Simulation summary

Formula  Space group  System  Functional  Remark  Result  experiment
strontium arsenide  P-3m1  -  DFT-PBEsol  -  elastic constant C13 29.44 GPa; elastic constant C33 34.55 GPa; elastic constant C44 28.83 GPa; Poisson's ratio (Hill average) 0.291; longitudinal speed of sound in a polycrystal 3.705 km/s; transverse speed of sound in a polycrystal 2.010 km/s  -
Ba2InO3F  P4/nmm  -  DFT-PBEsol  without LO-TO splitting  top optical phonon 579 cm⁻¹  -
Al2AsIn2Sb3  R3m  -  DFT-HSE06  -  mean electron mass 0.06 electron masses  -
Zr5Zn  P-62m  -  v2-sregTM  -  density of states within about 0.2 eV of the Fermi level 0.949 states/eV per atom  -
ilmenite cadmium metastannate  -  +1.5% [11-20] uniaxial strain  DFT-r2SCAN  -  lowest optical phonon at the zone centre (negative if imaginary) 107.7 cm⁻¹; mean electronic relative permittivity 4.360; long-wavelength refractive index (mean over directions) 2.088  -
Re2STe3  P-3m1  -  r2SCAN+rVV10  without LO-TO splitting  top optical phonon 355 cm⁻¹  -
MoNb3S8  R3m  biaxial ε_∥ = +1.5%, (0001) plane  rVV10  without LO-TO splitting  top optical phonon 371 cm⁻¹  -
bct Si  I4/mmm  +1.5% uniaxial strain along [001]  DFT-r2SCAN  -  volume 21.4 Å³ per atom  unstrained Si (Fd-3m): volume = 20.02 Å³/atom (298 K, diffraction)
PdRuZn2  Fm-3m  -  DFT-HSE06  -  volume 13.7 Å³ per atom  -
Cs6OPo2  P-3m1  -  DFT-PBEsol  -  elastic constant C13 7.41 GPa; elastic constant C33 20.67 GPa; elastic constant C44 5.18 GPa; Poisson's ratio (Hill average) 0.272; longitudinal speed of sound in a polycrystal 2.050 km/s; transverse speed of sound in a polycrystal 1.147 km/s  -
Ag2GeS3  Cmc21  -  GW (G0W0 from r2SCAN)  -  calculated band gap 1.46 eV  band gap = 1.98 eV (optical absorption edge)
wurtzite boron arsenide  P63mc  -  DFT-HSE06  -  calculated smallest direct gap 3.007 eV  BAs (zinc blende, F-43m): smallest direct gap = 4.12 eV (300 K, spectroscopic ellipsometry)
Mo3Nb2  R-3m  -  DFT-r2SCAN  -  density of states within about 0.2 eV of the Fermi level 0.526 states/eV per atom  -
Al2In2PSb3  P-4m2  -  DFT-r2SCAN  -  volume 29.9 Å³ per atom  -
AgBa2Ca6Zn3  I4mm  -  DFT-r2SCAN  -  volume 33.2 Å³ per atom  -
rock-salt GaP  Fm-3m  -  HSE12s  -  calculated band gap 0.00 eV  GaP (cubic, F-43m): band gap = 2.26 eV (300 K)